Calculated properties

PBE gives a fluorine-on-oxygen substitution in ReO3-type O3W (1 of 24 replaced) a unit-cell parameter a of 3.826 angstrom, a ⟨d⟩ from the doped site to its 2 NNs of 2.011 angstrom and a change in cell volume per atom of 0.385 %.

PBE predicts that the (10-10) wurtzite CdTe surface in P63mc, no. 186 (d_slab = 12.1 Å) has a CBM depth below vacuum of 4.12 eV. In the lab, CdTe (F-43m) shows an electron affinity of 4.28 eV.

BLYP gives the (110) surface of TiFeSb in F-43m (6.2 Å film) (remark: doubtful: it includes the strain energy of another functional's geometry) a specific surface energy of 1.16 J/m^2.

HSE06@PBE predicts that the (010) facet of orthorhombic SrF2 (strontium fluoride) in Pnma, no. 62 (d_slab = 5.7 Å) has a computed smallest direct gap of 8.126 eV.

PBEsol predicts that a fluorine-on-oxygen substitution (site 3 of 4) in tetragonal BaSrTi2O6 (barium strontium titanium oxide) in P4mm, no. 99 (1 of 18 replaced) has a unit-cell parameter a of 3.958 angstrom, a lattice constant c of 7.872 angstrom, a ⟨d⟩ from the doped site to its 2 NNs of 2.145 angstrom and a change in cell volume per atom of 0.217 %.

PBE gives a neutral sulfur vacancy in rhombohedral ordered GeS0.5Se0.5 in R3m, no. 160 (28-atom simulation cell, with respect to the elemental phases) (remark: doubtful: it includes the strain energy of another functional's geometry) a defect formation energy of 1.92 eV.

WC gives tetragonal AsBaFe2P in I4mm, no. 107 a mean density of states in a window of roughly ±0.2 eV centred on E_F of 0.578 states/eV per atom.

PBE+D3(BJ) predicts that a two-dimensional crystal of monoclinic NbS3SeW in Cm, no. 8 (1L) (remark: doubtful) has a work function of 5.55 eV.